Calculations on Ga3AlCaO7 (space group P1) with PBE yield a G_VRH of 38.18 GPa, a polycrystalline Young's modulus (Hill) of 102.0 GPa, a maximum zone-centre phonon frequency ω_max of the modelled cell of 829.6 cm-1, an excess enthalpy over a mechanical mixture of C2/c CaGa4O7 and C2/c CaAl4O7 of 2.926 meV per atom, a Poisson's ratio (Voigt–Reuss–Hill average) of 0.336 and a longitudinal sound velocity vl (polycrystalline) of 6.283 km s⁻¹.
Calculations on MgCdF4 (space group P4/mmm) with PBEsol yield a cell parameter a of 3.636 Å and a c-axis length of 5.243 Å.
With PBEsol, we obtain for the (010) surface of Ga2Al3NP4 (space group Cm) (7.4 Å film) a mean nearest-neighbour distance of 2.146 Å, a distance between the top and bottom atomic planes of the slab of 6.295 Å and a smallest interatomic separation of 1.816 Å.
Calculations on α-MgCl2 (space group R-3m) (under +2% of biaxial strain in the (0001) plane) with PBE+D3(BJ) yield a computed widest DOS gap near the Fermi level EF of 5.297 eV and a computed energy gap between occupied and unoccupied states of 5.297 eV. Measurements on unstrained MgCl2 (R-3m) find a band gap of 7.5 eV (estimated from Cl K X-ray emission and absorption spectra).
Calculations on Zn4CdS4Se (space group Cm) with PBEsol yield an enthalpy of formation of -0.74 eV per atom.
Calculations on CrF3 (space group R-3c) with r2SCAN yield a highest spin moment of any atom of 2.432 μ_B. Experimentally, CrF3 (R-3c) has an ordered moment of 3 μB (rhombohedral VF3 type, for Cr, neutron diffraction).
With MACE-MPA-0 (machine-learned potential), we obtain for Pd12Th3Hf (space group P-3m1) an enthalpy of formation of -0.92 eV per atom.
Calculations on ZrHfBr8 (space group P2) with PET-MAD-S 1.6+D3(BJ) (machine-learned potential) yield a V/N of 32.1 Å³/atom.
With LDA, we obtain for Bi substituting for Si (site 3 of 3) in Pt4Si3Ge (space group Pm) (under -3% of biaxial strain in the (001) plane (on the ordered crystal's own axes), 16.7% Bi) a near-Fermi-level density of states (DOS, window half-width ≈ 0.4 eV) of 0.379 states/eV per atom.
Calculations on Al2Se3(010) surface (space group Cc) (6.7 Å film) with PBE0@PBE yield an IP of 6.80 eV.
With TPSS, we obtain for a neutral Bi-on-Te antisite defect (Bi_{Te}) in a sheet of Bi2Te2Se (35-atom cell, from the pure elements) (remark: doubtful: it includes the strain energy of another functional's geometry) an E_form of 1.42 eV.
Calculations on a B substitutional on C (B_{C}) (next to 2 Nb and 3 Ta) in NbTa2C3 (space group P-6m2) (1 in 18) with PBEsol yield a near-Fermi-level density of states (DOS, window half-width ≈ 0.4 eV) of 0.410 states/eV per atom.
Calculations on GeSi5 (space group C2/m) with LDA yield a cell parameter a of 14.30 Å, a b-axis lattice constant of 3.831 Å, a c-axis length of 9.169 Å, a density of 2.932 g cm⁻³, a mean nearest-neighbour distance of 2.342 Å and a β angle of the conventional unit cell of 106.0 deg.
With PBEsol, we obtain for the (010) surface of Si2N2O (space group Cmc21) (11.1 Å film) an E_vac − E_CBM of 3.57 eV.
With AM05, we obtain for a neutral P vacancy (site 1 of 2) in Al7P2As5 (space group R3m) (56-atom cell) (remark: doubtful: the moment doesn't fit the electron count, so bands are partly filled on this k-mesh) a net spin magnetisation per cell of 0.754 μ_B and a highest spin moment of any atom of 0.041 μ_B.
With PBE0, we obtain for Ti4Pb3BaO12 (space group I4mm) a computed Eg of 3.96 eV.
Calculations on In2Sc4Y2CN7 (space group Fdd2) (far pair) with PBE yield a binding energy Eb of the defect pair (negative for attraction) of 0.003 eV.
With WC, we obtain for the (11-20) surface of TaCu (space group R-3m) (6.9 Å film) (remark: doubtful: it includes the strain energy of another functional's geometry) a specific surface energy of 2.16 J/m^2.
Calculations on the neutral N self-interstitial (N_{i}) in Al2GaInN4 (space group Pm) (32-atom cell) with HSE06@PBE yield a computed energy gap between occupied and unoccupied states of 1.745 eV, a net spin magnetisation per cell of 1 μ_B and a highest spin moment of any atom of 0.237 μ_B.
With LDA, we obtain for a sheet of Sb2Te3 (under -0.5% of biaxial strain in its plane) an IP of 5.05 eV.
Calculations on substitutional Bi (Bi_{Se}) in Se (space group P3_121) (1 in 27) with PBE+D3(BJ) yield a cell parameter a of 4.067 Å, a c-axis length of 5.152 Å, an average distance from the dopant site to its 2 nearest neighbors of 2.750 Å and a relative change in volume per atom of 0.664 %.
Calculations on AlGa2NP2 (space group P3m1) with WC (remark: doubtful: it includes the strain energy of another functional's geometry) yield an enthalpy of formation of -0.34 eV per atom.
Calculations on a sheet of C (space group R-3m) (3 layers) with r2SCAN (remark: doubtful) yield an E_vac − EF of 4.35 eV. Experimentally, C (graphene, P63/mmc) has a work function of 4.5 eV (monolayer, UPS).
Calculations on a sheet of NbScN2Br2 (space group Pmm2) (1 layer) with PBE+D3(BJ) yield a mh* (harmonic average over directions) of 0.282 m_0.
Calculations on GeSiO4(010) surface (space group Cmmm) (6.1 Å film) with PBE yield a specific surface energy of 0.72 J/m^2.
Calculations on beta-Si3N4(0001) surface (space group P6_3/m) (5.9 Å film) with HSE06@PBE yield a computed lowest direct band-gap energy E_dir of 3.574 eV. When bulk Si3N4 (Fd-3m) is measured, the band gap is 5.05 eV.
Calculations on Ta8NbWC10 (space group P2/m) with PET-OMat-S (machine-learned potential) yield a bulk modulus K of 323 GPa.
With GFN1-xTB (tight binding), we obtain for SnSi5 (space group C2/m) a bulk modulus K of 81 GPa.
Calculations on CdPbTe2 (space group R-3m) with PBE yield a lowest optical phonon frequency at Γ (imaginary shown as negative) of 34.48 cm-1.
Calculations on TeSe2 (space group P1) with PBE+D3 yield a computed Eg of 0.60 eV.
Calculations on alpha-SnSe with rev-vdW-DF2 yield a V/N of 27.5 Å³/atom. As measured, SnSe (Fm-3m) has a volume of 27.27 Å³/atom (diffraction).
With PBE, we obtain for CuPt-ordered GaInSb2(11-20) surface (11.4 Å film) a mean nearest-neighbour distance of 2.729 Å, a distance between the top and bottom atomic planes of the slab of 9.915 Å and a smallest interatomic separation of 2.674 Å.